Simulation summary

[DFT (PBEsol)] monoclinic AlAs5Ga7P3 (No. 6), -2% biaxial strain parallel to (001): lattice constant a = 6.695 Å, lattice constant b = 3.867 Å, lattice constant c = 13.20 Å, density = 4.846 g/cm³, mean distance to the nearest neighbour = 2.366 Å, shortest distance from Al to its first shell of neighbours = 2.361 Å
[DFT (PBE)] tetragonal CaO6Sn2Sr (No. 123), under 3 GPa: lattice constant a = 4.062 Å, lattice constant c = 8.123 Å, density = 5.712 g/cm³, mean distance to the nearest neighbour = 2.194 Å, mean distance from the Sn site to its 6 nearest neighbours = 2.031 Å
[DFT (PBE)] rhombohedral AgAl (No. 166): lattice constant a = 2.959 Å, lattice constant c = 26.96 Å, density = 6.572 g/cm³, mean distance to the nearest neighbour = 2.758 Å [experiment: a = 2.975, c = 26.884 Å (diffraction)]
[PBE+D3(BJ)] W4Se5Te3 (Cm): lattice constant a = 27.11 Å, lattice constant b = 3.361 Å, lattice constant c = 5.800 Å, density = 9.696 g/cm³, mean distance to the nearest neighbour = 2.580 Å, β of the conventional cell = 101.3 °
[DFT (PBEsol)] Mg6ZnS7 (R-3m), +2% uniaxial strain along [0001]: lattice constant a = 3.631 Å, lattice constant c = 63.72 Å, density = 2.982 g/cm³, mean distance to the nearest neighbour = 2.582 Å, shortest distance from Zn to its first shell of neighbours = 2.541 Å, longest distance from Zn to its first shell of neighbours = 2.541 Å
[DFT (PBE)] orthorhombic Cu3Ni3Sn2 (No. 38), -3% biaxial strain parallel to (001): lattice constant a = 4.185 Å, lattice constant b = 5.285 Å, lattice constant c = 9.705 Å, density = 9.348 g/cm³, mean distance to the nearest neighbour = 2.563 Å, shortest distance from Sn to its first shell of neighbours = 2.617 Å
[DFT (r2SCAN)] monoclinic Al4Mo6Nb5Ta (No. 5), +1.2% biaxial strain parallel to (001): lattice constant a = 7.231 Å, lattice constant b = 7.248 Å, lattice constant c = 10.07 Å, density = 8.361 g/cm³, mean distance to the nearest neighbour = 2.606 Å, shortest distance from Ta to its first shell of neighbours = 2.536 Å
[DFT (PBEsol)] Cs2AgInCl6 double perovskite (Fm-3m), +2% uniaxial strain along [111]: lattice constant a = 10.40 Å, density = 4.137 g/cm³, mean distance to the nearest neighbour = 2.771 Å, shortest distance from Ag to its first shell of neighbours = 2.667 Å, longest distance from Ag to its first shell of neighbours = 2.667 Å, mean transverse strain = -0.667 % [experiment: unstrained Cs2AgInCl6 (cubic double perovskite (elpasolite), Fm-3m): a = 10.481 Å (powder XRD)]
[DFT (r2SCAN)] tetragonal BaO6PbSn2 (No. 123): lattice constant a = 4.105 Å, lattice constant c = 8.201 Å, density = 8.146 g/cm³, mean distance to the nearest neighbour = 2.216 Å
[DFT (PBEsol)] orthorhombic ordered NiGe0.5Si0.5 (No. 31), -2% biaxial strain parallel to (010): lattice constant a = 3.290 Å, lattice constant b = 5.386 Å, lattice constant c = 5.536 Å, density = 7.385 g/cm³, mean distance to the nearest neighbour = 2.295 Å, shortest distance from Ni to its first shell of neighbours = 2.250 Å
[DFT (PBEsol)] orthorhombic Co2MnP2W (No. 31): lattice constant a = 3.540 Å, lattice constant b = 5.799 Å, lattice constant c = 6.664 Å, density = 10.16 g/cm³, mean distance to the nearest neighbour = 2.262 Å, shortest distance from Co to its first shell of neighbours = 2.179 Å
[DFT (PBEsol)] InBSb2 (P3m1), -1.6% biaxial strain in the (11-20) plane: lattice constant a = 4.019 Å, lattice constant c = 7.028 Å, density = 6.126 g/cm³, mean distance to the nearest neighbour = 2.412 Å, shortest distance from In to its first shell of neighbours = 2.706 Å, longest distance from In to its first shell of neighbours = 2.766 Å
[DFT (PBEsol)] tetragonal LuO4Ta (No. 115), under 3 GPa: lattice constant a = 3.514 Å, density = 10.88 g/cm³, shortest distance from O to its first shell of neighbours = 2.011 Å, change in volume = -1.454 % [experiment: LuO4Ta (phase not stated) at ambient pressure: density = 9.75 g/cm³]
[PBE+U] Mn2HgF6 (P42/mnm): lattice constant a = 5.090 Å, lattice constant c = 10.39 Å
[DFT (PBEsol)] monoclinic Cr2S4Ti (No. 12), +1% strain applied along the [001] axis: lattice constant a = 12.55 Å, lattice constant b = 3.371 Å, lattice constant c = 6.043 Å, density = 4.141 g/cm³, mean distance to the nearest neighbour = 2.363 Å, shortest distance from S to its first shell of neighbours = 2.326 Å
[PBE+U] trigonal B2Co2K2O7 (No. 163): lattice constant a = 5.143 Å, lattice constant c = 17.07 Å
[DFT (PBE)] orthorhombic NbO5Ta (No. 25): lattice constant a = 3.860 Å, lattice constant b = 7.455 Å, lattice constant c = 6.221 Å, density = 6.565 g/cm³, mean distance to the nearest neighbour = 1.940 Å, shortest distance from O to its first shell of neighbours = 1.907 Å
[PBE+D3(BJ)] WSTe (R3m): lattice constant a = 3.327 Å, lattice constant c = 19.31 Å, density = 9.246 g/cm³, mean distance to the nearest neighbour = 2.523 Å, shortest distance from S to its first shell of neighbours = 2.426 Å, longest distance from S to its first shell of neighbours = 2.426 Å
[DFT (PBEsol)] rhombohedral Co3Y (No. 166), -1.6% biaxial strain parallel to (0001): lattice constant a = 4.808 Å, lattice constant c = 24.34 Å, density = 8.148 g/cm³, mean distance to the nearest neighbour = 2.500 Å, shortest distance from Y to its first shell of neighbours = 2.776 Å, longest distance from Y to its first shell of neighbours = 3.393 Å [experiment: unstrained Co3Y (R-3m): a = 5.018, c = 24.384 Å (diffraction)]
[DFT (PBEsol)] KLaZr2O6 (Pmm2), at 2 GPa: lattice constant a = 4.066 Å, lattice constant b = 8.256 Å, lattice constant c = 4.098 Å, density = 5.510 g/cm³, mean distance to the nearest neighbour = 2.170 Å, shortest distance from K to its first shell of neighbours = 2.843 Å
[DFT (PBE)] monoclinic BaCoCu9Si4 (No. 12): lattice constant a = 23.01 Å, lattice constant b = 3.895 Å, lattice constant c = 9.780 Å, β of the conventional cell = 92.40 °
[DFT (r2SCAN)] TaNb4CN4 (Amm2): lattice constant a = 2.872 Å, lattice constant b = 2.971 Å, lattice constant c = 25.71 Å, density = 9.395 g/cm³, mean distance to the nearest neighbour = 2.225 Å, shortest distance from Ta to its first shell of neighbours = 2.195 Å
[DFT (PBEsol)] hexagonal C2CrMo (No. 194), +1% biaxial strain parallel to (0001): lattice constant a = 2.824 Å, lattice constant c = 10.81 Å, density = 7.645 g/cm³, mean distance to the nearest neighbour = 2.084 Å, shortest distance from C to its first shell of neighbours = 2.048 Å, longest distance from C to its first shell of neighbours = 2.192 Å
[DFT (PBE)] monoclinic FeGe2Mn (No. 4), -0.8% strain applied along the [100] axis: lattice constant a = 4.672 Å, lattice constant b = 4.724 Å, lattice constant c = 4.724 Å, density = 8.159 g/cm³, mean distance to the nearest neighbour = 2.387 Å, shortest distance from Mn to its first shell of neighbours = 2.410 Å